First-principles data

formula; symmetry; system; functional; remark; result; experiment
Bi4Se3Te3; Cm; -; rVV10; -; computed gap between filled and empty levels 0.117 eV; -
monoclinic dicopper tin trisulfide(010) surface; -; slab thickness = 11.3 Å; r2SCAN meta-GGA; doubtful: it includes the strain energy of another functional's geometry; surface energy 0.51 J/m2; -
CdBeSi2P4; I-4, tetragonal; neutral beryllium vacancy, 32-atom supercell, referenced to the pure elements; WC; doubtful: it includes the strain energy of another functional's geometry; formation energy 3.06 eV; -
ordered Mg0.5Zn0.5Cl2; C2/m, monoclinic; freestanding sheet, 1-layer slab; DFT-LDA; -; ionization energy 8.09 eV; -
LiInTe2; P3m1; (11-20) surface, 4.5 Å film; DFT-LDA; doubtful: it includes the strain energy of another functional's geometry; surface energy 0.34 J/m2; -
beta-molybdenum disilicide(11-20) surface; P6222, hexagonal; slab thickness = 8.4 Å; r2SCAN+D3(BJ); -; surface energy 2.70 J/m2; -
ordered W0.5Mo0.5Te2; Pm, monoclinic; neutral tungsten vacancy (site 1 of 2), supercell size: 24 atoms; rVV10; -; density of states within about 0.4 eV of the Fermi level 0.502 states/eV per atom; -
TiZr4CN4; Immm, orthorhombic; -; PET-OMAD-S (machine-learned potential); -; "shear modulus (Hill average) 142.8 GPa; Young's modulus (Hill average) 357.4 GPa; Poisson's ratio (Hill average) 0.251"; TiZr4CN4 (alloy, Fm-3m): Young's modulus = 430 GPa (sound velocity), Poisson's ratio = 0.23 (sound velocity)
B3 aluminum antimonide(110) surface; -; slab thickness = 8.8 Å; DFT (PBE); -; electron affinity 4.03 eV; electron affinity = 3.65 eV (single crystal, (110) face, photoelectric threshold minus gap)
HfZr2N3; I4/mmm; (110) surface, 9.2 Å film; DFT (PBE); -; work function 2.18 eV; -
hcp copper(0001) surface; P63/mmc, hexagonal; slab thickness = 22.7 Å; DFT-LDA; -; computed band gap 0.00 eV; bulk Cu (phase not stated): band gap = 0 eV (a metal, no gap)
ordered Ge0.5Si0.5O2; P2/c, monoclinic; neutral germanium vacancy, 24-atom supercell, referenced to the pure elements; PBEsol+D3; doubtful: it includes the strain energy of another functional's geometry; formation energy 10.96 eV; -
Zr2HfCN2; P3m1, trigonal; neutral nitrogen vacancy (next to 6 Zr), 24-atom supercell, referenced to the pure elements; r2SCAN meta-GGA; -; formation energy 3.61 eV; -
La8O8TeSSe2; C2/m, monoclinic; -; HSE06@PBE; -; computed band gap 3.35 eV; -
ordered Mg3Sb0.5As1.5; Cm, monoclinic; -; DFT (PBE); -; computed band gap 0.60 eV; -
Cu3Pt(100) surface; P2/m, monoclinic; slab thickness = 12.6 Å; DFT-LDA; -; "mean distance to the nearest neighbour 2.453 Å; distance between the film's outermost nuclei 11.03 Å; shortest distance between two atoms 2.386 Å"; -
ordered WS1.25Se0.75; P3m1, trigonal; neutral selenium-on-tungsten antisite defect (site 3 of 4), supercell size: 36 atoms; PBE+D3(BJ); -; "mean outward shift of the defect site's first shell of neighbours 0.167 Å; largest shift of a host atom 0.223 Å"; -
ordered Sn0.375Si0.25Ge0.375; Cm, monoclinic; -; DFT (PBE); -; computed band gap 0.00 eV; -
Mg3F2Br4(100) surface; I4/mmm, tetragonal; slab thickness = 7.8 Å; DFT (PBE); -; electron affinity 3.47 eV; -
NbSSe; P-3m1, trigonal; iron replacing niobium, substituted fraction x = 1/8; GFN1-xTB (tight binding); doubtful: it relaxed to a cell whose proportions differ from the given one's by over 8%; density of states within about 0.4 eV of the Fermi level 0.859 states/eV per atom; -
B2 FeCo(110) surface; Pm-3m, cubic; slab thickness = 8.0 Å; DFT (PBE); -; surface energy 2.32 J/m2; -
SnGe3Si2N8; Pm, monoclinic; neutral nitrogen vacancy (site 4 of 8), 28-atom supercell, referenced to the pure elements; MACE-MPA-0+D3(BJ) (machine-learned potential); -; formation energy 3.35 eV; -
Ba2HF3; R3m, rhombohedral; oxygen replacing fluorine (site 3 of 3), substituted fraction x = 1/12; DFT (PBEsol); -; "lattice constant a 4.353 Å; lattice constant c 21.51 Å; mean distance from the doped site to its 4 nearest neighbours 2.648 Å; change in volume per atom -0.108 %"; -
NbTaC(11-20) surface; P3m1, trigonal; slab thickness = 6.2 Å; DFT (PBE); doubtful: it includes the strain energy of another functional's geometry; surface energy 3.31 J/m2; -